DFT results

| Compound | Symmetry | Case | Theory | V/N [Å³ per atom] | experiment |
|---|---|---|---|---|---|
| TiSiC2 | R3m | - | r²SCAN | 12.5 | - |
| MoSiC₂ | R3m, no. 160 | - | PET-OMAD-S (machine-learned potential) | 11.4 | - |
| Ga2NP | P-4m2 | - | LDA | 15.0 | - |
| zinc-blende BP | - | under biaxial strain of -1.5% in the (111) plane | PBEsol+D3(BJ) | 11.0 | unstrained BP (F-43m): volume 11.68 Å³/atom (diffraction) |
| PtIn₂ | Fm3̄m, no. 225 | - | PBE | 22.5 | volume 21.48 Å³/atom (diffraction) |
| Pd₂CuIn | P6̄m2, no. 187 | - | PBEsol | 15.6 | - |
| B19 MoIr | Pmma | - | r²SCAN | 14.7 | volume 14.64 Å³/atom (diffraction) |
| LiPdGa2 | Fm-3m | - | PBEsol | 14.1 | volume 13.87 Å³/atom (diffraction) |
| MgZnO2 | P-4m2 | -0.8% biaxial strain in the (100) plane | PBEsol | 11.7 | - |
| wurtzite ZnO | - | - | PBEsol | 11.9 | volume 11.90 Å³/atom (293 K, diffraction) |
| Ga₂AlN₃ | I4̄m2, no. 119 | - | PET-MAD-S 1.6 (machine-learned potential) | 11.1 | - |
| c-BN | - | -1% axial strain in the [110] direction | PBEsol | 5.8 | unstrained BN (F-43m): volume 5.91 Å³/atom (diffraction) |
| tetragonal LaC2 | I4/mmm | at 12 GPa | PBE | 15.4 | LaC2 (I4/mmm) at ambient pressure: volume 16.95 Å³/atom (diffraction) |
| Cr3Si-type Nb₃Sb | - | at p = 9 GPa | LDA | 17.1 | Nb3Sb (Pm-3n) at ambient pressure: volume 18.24 Å³/atom (diffraction) |
| Rb₆TeSe₂ | Immm, no. 71 | - | PET-OMAD-S (machine-learned potential) | 44.5 | - |
| VRuSi | F-43m | - | PBEsol | 15.1 | - |
| Y3LuPt4Sb4 | P-43m | - | PBEsol | 23.0 | - |
| B32 LiGa | - | - | PBE | 15.6 | volume 14.54 Å³/atom (diffraction) |
| rutile SnO₂ | - | under biaxial strain of +2.25% in the (001) plane | LDA | 12.1 | unstrained SnO2 (P42/mnm): volume 11.91 Å³/atom (diffraction) |
| rock-salt NbC | Fm3̄m, no. 225 | +2.4% axial strain in the [110] direction | PBEsol | 11.2 | unstrained NbC (Fm-3m): volume 11.16 Å³/atom (diffraction) |
| zinc-blende AlAs | - | - | GFN1-xTB (tight binding) | 21.7 | volume 22.67 Å³/atom (diffraction) |
| 4H hexagonal Ag | - | under biaxial strain of -1.5% in the (0001) plane | SCC-DFTB (tight binding) | 19.0 | unstrained Ag (P63/mmc): volume 18.04 Å³/atom (diffraction) |
| CaGe | Cmcm, no. 63 | - | PBE | 25.2 | - |
| CaMg2As2 | P-3m1 | at 2 GPa | LDA | 21.7 | CaMg2As2 (P-3m1) at ambient pressure: volume 23.26 Å³/atom (diffraction) |
| Cs2IBr | P4/mmm | - | PET-OMAD-S (machine-learned potential) | 42.1 | - |
| NiSi2 | Fm-3m | -1.5% uniaxial strain along [001] | PBEsol | 13.0 | unstrained NiSi2 (Fm-3m): volume 13.17 Å³/atom (diffraction) |
| GaBP2 | R3m | - | PBEsol | 15.6 | - |
| rock-salt SrS | - | - | PET-OMat-S (machine-learned potential) | 27.9 | volume 27.26 Å³/atom (diffraction) |
| NaTaN₂ | R3̄m, no. 166 | - | SCAN | 11.8 | - |
| vacancy-ordered double perovskite Cs₂TeI₆ | - | at p = 2 GPa | r²SCAN | 41.3 | - |
| MoSi₂C₃ | P3m1, no. 156 | - | PET-OMat-S (machine-learned potential) | 11.2 | - |
| MgAgAs-type TiPtGe | - | - | LDA | 16.9 | - |